Calculated properties

Compound, Space group, Functional, Volume [Å3/atom], experiment
Na2CrO4, Cmcm, r2SCAN, 14, volume 13.84 Å³/atom (diffraction)